Compound, Space group, Case, Theory, Remark, Result, lab value
MgHgZn2O4, P3m1, "(11-20) surface, 5.0 Å film", GGA-PBE, -, E_vac − E_VBM 5.6 eV, -
rocksalt BaS, -, "arsenic-on-sulfur substitution (AsS), 1 in every 16 substituted", GGA-PBEsol, -, maximum spin magnetic moment on a single atom 0.299 μ_B, -
CoMo, -, "(101) slab, approximately 8 Å thick, {111} in cubic notation", GGA-PBEsol, -, DOS within ~0.2 eV of E_F 1.268 states/eV per atom, -
fcc In, -, -, PET-OMAD-S (machine-learned potential), -, cell volume per atom 26 A^3/atom, In (I4/mmm): volume 25.49 Å³/atom (diffraction)
NiCoFe2, P4/mmm, -, EAM (force field), -, cell volume per atom 11 A^3/atom, -
WNbSe4, P-6m2, "neutral missing tungsten atom (VW), vs. pure elements, 24 atoms/cell", rev-vdW-DF2, doubtful: it includes the strain energy of another functional's geometry, ΔE_f 4.4 eV, -
BiSb3SeTe5, Cm, "atomically thin sheet, thickness of 2 layers", PBE+D3(BJ), -, EA 4.4 eV, -
CoTi, Pm-3m, -, DFT-LDA, doubtful, DOS spin polarization near E_F -2.35 %, -
GeSb2SeTe3, R3m, "sheet, 2 layers", GGA-PBE, doubtful, EA 4.3 eV, -
Ga2BAs3, P3m1, "(11-20) facet, film thickness 3.9 Å", GGA-PBE, -, E_vac − E_VBM 5.4 eV, -
YAl3O6, C2/m, "neutral Al vacancy (6-fold site), 30-atom cell", GGA-PBE, -, mean outward NN displacement Δr around the defect 0.234 angstrom; maximum change in position of a host atom 0.417 angstrom, -
Zr2CN, P4/mmm, "(110) facet, film thickness 6.9 Å", GGA-PBEsol, -, work function Φ 3.0 eV, -
Rb, Im-3m, -, r²SCAN, -, unit-cell parameter a 5.745 angstrom, a = 5.605 Å (bcc)
SnPt2Mn2Sb, R3m, -, SevenNet-l3i5 (machine-learned potential), -, stiffness matrix element C44 21.91 GPa, -
SnInAg, Cm, "(010) facet, film thickness 10.6 Å", GGA-PBEsol, -, work function Φ 4.0 eV, -
BiSn, Cmce, -, MACE-MPA-0 (machine-learned potential), -, ΔH_f 0.0 eV/atom, -
Ag3Cu3In2, Pmm2, -, WC, doubtful: it includes the strain energy of another functional's geometry, ΔH_f 0.0 eV/atom, -
TiNi3-type Pd3Th, -, -, rSCAN, doubtful: it includes the strain energy of another functional's geometry, ΔH_f -1.0 eV/atom, formation enthalpy -0.8924 eV/atom (high-temperature direct synthesis calorimetry)
ZrHfSi2O8, I-4m2, "neutral missing silicon atom (VSi) (site 2 of 2), vs. pure elements, 36 atoms/cell", DFT-LDA, doubtful: it includes the strain energy of another functional's geometry, ΔE_f 15.7 eV, -
Ti2NCl, P-6m2, -, GGA-PBE, -, calculated band-gap energy 0.0 eV, -
Al2PAs, P3m1, "neutral missing arsenic atom (VAs), 36 atoms/cell", HSE, -, net spin magnetization integrated over the cell 1 μ_B; maximum spin magnetic moment on a single atom 0.044 μ_B, -
GeSiC2, R3m, "(11-20) facet, slab thickness 7.9 Å, H-passivated", BLYP+D3, -, calculated band-gap energy 2.5 eV, -
CuNaO2, C2/m, -, HSEsol, -, calculated band-gap energy 2.4 eV, -
PbCd3Cs4Br12, Im-3m, -, HSE06@PBE, -, calculated band-gap energy 2.7 eV, -